Simulation summary

manganochromite (manganese(II) chromite) by DFT (PBE) => ρ_calc 4.891 g/cm³, nearest-neighbor distance averaged over all atoms 2.010 angstrom, a-axis length 8.460 angstrom, ⟨d⟩ from the Mn site to its 4 NNs 2.030 angstrom [expt.: density 4.97 g/cm³ (cubic, 293 K), a = 8.49 Å (spinel)]
trigonal Sc₂Ge₂S₅ [P-3m1, No. 164] by rev-vdW-DF2 => ρ_calc 3.529 g/cm³, nearest-neighbor distance averaged over all atoms 2.598 angstrom, a-axis length 3.762 angstrom, lattice constant c 15.18 angstrom, average S-site bond length (first coordination sphere) 2.655 angstrom
tetragonal SnPbTl₂F₆ [P4/mmm, No. 123] by DFT (r2SCAN) => ρ_calc 6.722 g/cm³, nearest-neighbor distance averaged over all atoms 2.523 angstrom, a-axis length 4.721 angstrom, lattice constant c 9.405 angstrom, ⟨d⟩ from the Tl site to its 12 NNs 3.334 angstrom
monoclinic Al₂In₃Sb₅ [C2, No. 5] by DFT (r2SCAN) => ρ_calc 5.108 g/cm³, nearest-neighbor distance averaged over all atoms 2.724 angstrom, a-axis length 14.29 angstrom, unit-cell parameter b 6.402 angstrom, lattice constant c 10.11 angstrom, angle β between the conventional lattice vectors a and c 134.9 deg
cubic MoLaCdTlO₆ [F-43m, No. 216] by DFT (PBE) => ρ_calc 7.530 g/cm³, nearest-neighbor distance averaged over all atoms 2.152 angstrom, a-axis length 8.298 angstrom, ⟨d⟩ from the Cd site to its 6 NNs 2.232 angstrom
cubic perovskite potassium metaniobate, biaxially strained by +1% in the (001) plane by DFT (PBE) => ρ_calc 4.508 g/cm³, nearest-neighbor distance averaged over all atoms 2.186 angstrom, shortest O–neighbor distance in the first coordination shell 2.005 angstrom, longest O–X distance (X = first-shell neighbor) 2.033 angstrom, strain perpendicular to the (001) plane -0.378 % [expt.: unstrained KNbO3 (cubic perovskite, Pm-3m): density 4.634 g/cm³ (calculated from crystal structure)]
trigonal Zn₅MgSe₃Te₃ [P3m1, No. 156] by DFT (PBEsol) => ρ_calc 5.197 g/cm³, nearest-neighbor distance averaged over all atoms 2.514 angstrom, a-axis length 4.158 angstrom, lattice constant c 20.72 angstrom, ⟨d⟩ from the Mg site to its 4 NNs 2.715 angstrom
rhombohedral TaErC₂ [R-3m, No. 166] by DFT (PBEsol) => ρ_calc 12.44 g/cm³, nearest-neighbor distance averaged over all atoms 2.277 angstrom, a-axis length 3.236 angstrom, lattice constant c 16.44 angstrom, ⟨d⟩ from the Er site to its 6 NNs 2.406 angstrom
tetragonal TiZrCa₂O₆ [P4mm, No. 99] by DFT (PBEsol) => ρ_calc 4.018 g/cm³, nearest-neighbor distance averaged over all atoms 1.996 angstrom, a-axis length 5.504 angstrom, lattice constant c 4.300 angstrom, ⟨d⟩ from the Ca site to its 12 NNs 2.829 angstrom
monoclinic BiSbS₃ [C2/m, No. 12] by PBE+D3(BJ) => ρ_calc 5.896 g/cm³, nearest-neighbor distance averaged over all atoms 2.569 angstrom, a-axis length 14.22 angstrom, unit-cell parameter b 3.842 angstrom, lattice constant c 8.822 angstrom, angle β between the conventional lattice vectors a and c 93.61 deg
MgCu2-type Al₂Sr [Fd-3m, No. 227] by DFT (PBE) => ρ_calc 3.302 g/cm³, nearest-neighbor distance averaged over all atoms 3.099 angstrom, a-axis length 8.289 angstrom, ⟨d⟩ from the Sr site to its 16 NNs 3.475 angstrom [expt.: a = 8.325 Å; Al2Sr (orthorhombic, Imma): density 3.12 g/cm³]
rhombohedral CuLiPO₄ [R-3, No. 148] by DFT (PBE) (remark: not the ground state) => ρ_calc 3.405 g/cm³, nearest-neighbor distance averaged over all atoms 1.666 angstrom, a-axis length 4.892 angstrom, lattice constant c 23.36 angstrom, ⟨d⟩ from the Cu site to its 6 NNs 2.136 angstrom
hexagonal TaTiN₂ [P-6m2, No. 187] by DFT (LDA) => ρ_calc 10.94 g/cm³, nearest-neighbor distance averaged over all atoms 2.134 angstrom, a-axis length 2.920 angstrom, lattice constant c 5.278 angstrom, ⟨d⟩ from the Ti site to its 6 NNs 2.128 angstrom
Co2CuAl [P4/mmm] by DFT (PBEsol) => ρ_calc 7.822 g/cm³, nearest-neighbor distance averaged over all atoms 2.428 angstrom, a-axis length 2.830 angstrom, lattice constant c 5.525 angstrom, ⟨d⟩ from the Cu site to its 12 NNs 2.548 angstrom
cubic PbSc₃C [Pm-3m, No. 221], biaxially strained by +0.75% in the (001) plane by DFT (PBE) => ρ_calc 6.125 g/cm³, nearest-neighbor distance averaged over all atoms 2.475 angstrom, shortest Sc–neighbor distance in the first coordination shell 2.273 angstrom, longest Sc–X distance (X = first-shell neighbor) 2.297 angstrom, strain perpendicular to the (001) plane -0.293 %
trigonal Ti₂ZrPb₃S₉ [P-3m1, No. 164] by DFT (PBE) => ρ_calc 5.118 g/cm³, nearest-neighbor distance averaged over all atoms 2.518 angstrom, a-axis length 6.874 angstrom, lattice constant c 8.699 angstrom, ⟨d⟩ from the S site to its 2 NNs 2.464 angstrom
ZrAgGe [I4/mmm] by DFT (PBEsol) => ρ_calc 8.390 g/cm³, nearest-neighbor distance averaged over all atoms 2.724 angstrom, a-axis length 3.876 angstrom, lattice constant c 14.32 angstrom, ⟨d⟩ from the Zr site to its 5 NNs 2.771 angstrom
W2N [I41/amd] by DFT (PBEsol) => ρ_calc 17.74 g/cm³, nearest-neighbor distance averaged over all atoms 2.098 angstrom, a-axis length 4.253 angstrom, lattice constant c 7.899 angstrom, ⟨d⟩ from the W site to its 3 NNs 2.119 angstrom [expt.: W2N (cubic, Fm-3m): density 17.7 g/cm³]
TeSe [Cmcm] by DFT (PBEsol) => ρ_calc 6.543 g/cm³, nearest-neighbor distance averaged over all atoms 2.946 angstrom
GaTaC2 [P63mc] by DFT (PBEsol) => ρ_calc 8.521 g/cm³, nearest-neighbor distance averaged over all atoms 2.016 angstrom, a-axis length 3.390 angstrom, lattice constant c 10.76 angstrom, ⟨d⟩ from the Ta site to its 4 NNs 2.049 angstrom
tetragonal TiNbSr₂O₆ [P4/mmm, No. 123] by DFT (LDA) => ρ_calc 5.636 g/cm³, nearest-neighbor distance averaged over all atoms 2.105 angstrom, a-axis length 3.932 angstrom, lattice constant c 7.852 angstrom, ⟨d⟩ from the Nb site to its 6 NNs 1.970 angstrom
half-Heusler SnAuHo, biaxially strained by +2% in the (001) plane by DFT (PBEsol) => ρ_calc 10.53 g/cm³, nearest-neighbor distance averaged over all atoms 2.910 angstrom, shortest Sn–neighbor distance in the first coordination shell 2.910 angstrom, longest Sn–X distance (X = first-shell neighbor) 2.910 angstrom, strain perpendicular to the (001) plane -1.738 %
hexagonal trivanadium silicide [P6₃/mmc, No. 194] by DFT (r2SCAN) => ρ_calc 5.735 g/cm³, nearest-neighbor distance averaged over all atoms 2.599 angstrom, a-axis length 5.267 angstrom, lattice constant c 4.360 angstrom, ⟨d⟩ from the Si site to its 12 NNs 2.653 angstrom [expt.: V3Si (A15, Pm-3n): density 5.7 g/cm³]
rhombohedral AlInSbAs [R3m, No. 160] by DFT (PBE) => ρ_calc 4.734 g/cm³, nearest-neighbor distance averaged over all atoms 2.644 angstrom, a-axis length 4.362 angstrom, lattice constant c 21.62 angstrom, ⟨d⟩ from the Al site to its 4 NNs 2.628 angstrom